First-principles data

tetragonal LuHgSn2 in P4/nmm, tetragonal by PET-OMAD-S (machine-learned potential) (remark: without LO-TO splitting) => highest optical phonon frequency at Γ 137 1/cm
tetragonal Ti2NbAl5 in I4/mmm, tetragonal by DFT-PBEsol (remark: without LO-TO splitting) => highest optical phonon frequency at Γ 340 1/cm
rhombohedral Ti2VMo2 in R-3m, rhombohedral by PET-OMAD-S (machine-learned potential) (remark: without LO-TO splitting) => highest optical phonon frequency at Γ 264 1/cm
joséite-B (Bi4Te2S) by PET-OMat-S+D3(BJ) (machine-learned potential) (remark: without LO-TO splitting) => highest optical phonon frequency at Γ 189 1/cm
trigonal Ir2NiSi2 in P3m1, trigonal by PET-OMat-S (machine-learned potential) (remark: without LO-TO splitting) => highest optical phonon frequency at Γ 389 1/cm
MnCr2SnO6 in R3 by SevenNet-0 (machine-learned potential) (remark: without LO-TO splitting) => highest optical phonon frequency at Γ 619 1/cm
tetragonal ordered Mg0.2Hg0.4Zn0.4Se in I-4m2, tetragonal by PET-OMAD-S (machine-learned potential) (remark: without LO-TO splitting) => highest optical phonon frequency at Γ 308 1/cm
PtPdFe3 in I4mm by MACE-MPA-0 (machine-learned potential) (remark: without LO-TO splitting) => highest optical phonon frequency at Γ 234 1/cm
rhombohedral RbBrCl2 in R-3m, rhombohedral by DFT (LDA) (remark: without LO-TO splitting) => highest optical phonon frequency at Γ 279 1/cm
monoclinic Sr2MgO2I2 in C2/m, monoclinic by MACE-MPA-0 (machine-learned potential) (remark: without LO-TO splitting) => highest optical phonon frequency at Γ 621 1/cm
rhombohedral aluminium hydride (AlH3) in R-3c, rhombohedral by DFT-PBEsol (remark: without LO-TO splitting) => highest optical phonon frequency at Γ 1937 1/cm
cubic trisodium antimonate (Na3SbO4) in I-43m, cubic by DFT-PBEsol (remark: without LO-TO splitting) => highest optical phonon frequency at Γ 681 1/cm
triclinic C8H6I4 in P-1, triclinic, at 4.5 GPa by PET-OMAD-S+D3(BJ) (machine-learned potential) (remark: without LO-TO splitting) => highest optical phonon frequency at Γ 3069 1/cm
monoclinic MgCdZn4Te6 in Cm, monoclinic by MACE-MPA-0 (machine-learned potential) (remark: without LO-TO splitting) => highest optical phonon frequency at Γ 228 1/cm
hexagonal Mg4IrPtIn2 in P-6m2, hexagonal by hybrid DFT (HSE06) (remark: without LO-TO splitting) => highest optical phonon frequency at Γ 300 1/cm
tetragonal AgZn5 in P4/mmm, tetragonal by PET-OMAD-S (machine-learned potential) (remark: without LO-TO splitting) => highest optical phonon frequency at Γ 197 1/cm
tetragonal CaTiIrAl in P4/nmm, tetragonal by DFT-PBEsol (remark: without LO-TO splitting) => highest optical phonon frequency at Γ 346 1/cm
orthorhombic Au6CdSb in Pmm2, orthorhombic by PET-OMat-S (machine-learned potential) (remark: without LO-TO splitting) => highest optical phonon frequency at Γ 131 1/cm
Ba4Zn2Al in R-3m by hybrid DFT (HSE06) (remark: without LO-TO splitting) => highest optical phonon frequency at Γ 157 1/cm
triclinic C18H4Cl4As4S4 in P-1, triclinic, at 1 GPa by rVV10 (remark: without LO-TO splitting) => highest optical phonon frequency at Γ 3116 1/cm
wurtzite CdO in P63mc, +2% uniaxial strain along [11-20] by PET-OMat-S (machine-learned potential) (remark: without LO-TO splitting) => highest optical phonon frequency at Γ 417 1/cm [expt.: unstrained CdO (rocksalt, Fm-3m): highest zone-centre phonon = 262 cm⁻¹ (infrared measurements)]
monoclinic strontium yttrium ruthenate (Sr2YRuO6) in C2/m, monoclinic by SevenNet-0 (machine-learned potential) (remark: without LO-TO splitting) => highest optical phonon frequency at Γ 715 1/cm
monoclinic Mg2Al2FeS6 in C2/m, monoclinic by PET-OMat-S (machine-learned potential) (remark: without LO-TO splitting) => highest optical phonon frequency at Γ 372 1/cm
orthorhombic La3NbO7 in Pnma, orthorhombic, -1.2% biaxial strain in the (100) plane by DFT (r2SCAN) (remark: without LO-TO splitting) => highest optical phonon frequency at Γ 814 1/cm